First-principles data

In experiments on Ca2SiO4 (P21/c), the volume is 12.32 Å³/atom (diffraction). At the DFT (LDA) level, monoclinic Ca₂SiO₄ (C2/c) shows a mean atomic volume of 12.8 Å^3/atom. According to MACE-MPA-0+D3(BJ) (machine-learned potential), monoclinic AuPS₂ (Cm) has a mean atomic volume of 21.9 Å^3/atom. According to DFT-r2SCAN, triclinic Na₂YAgI₂Br₄ (P1) has a mean atomic volume of 33.5 Å^3/atom. According to DFT (LDA), tetragonal Ir₂Ag (I4/mmm) has a mean atomic volume of 14.6 Å^3/atom. According to Stillinger-Weber (force field), monoclinic Zn₆Te₅Se (Cm) has a mean atomic volume of 27.4 Å^3/atom. At the DFT-r2SCAN level, zinc-blende GaSb (F-43m) (+2% biaxial strain in the (001) plane) shows a mean atomic volume of 29.5 Å^3/atom. At the TPSS level, orthorhombic Zn₂SnO₄ (Cmmm) shows a mean atomic volume of 11.9 Å^3/atom. According to DFT-r2SCAN, Cu3AgGe2S4Te2 (P1) has a mean atomic volume of 21.9 Å^3/atom. At the DFT-r2SCAN level, monoclinic Na₂MgTiTe₄ (P2/m) shows a mean atomic volume of 27.9 Å^3/atom. According to DFT-r2SCAN, trigonal ordered PbSe₀.₅Te₀.₅ (P3̄m1) has a mean atomic volume of 39.6 Å^3/atom. According to DFT-HSE06, Al6P4AsSb (P3m1) has a mean atomic volume of 22.2 Å^3/atom. According to SevenNet-0 (machine-learned potential), hexagonal PdIn (P6₃/mmc) has a mean atomic volume of 20.6 Å^3/atom.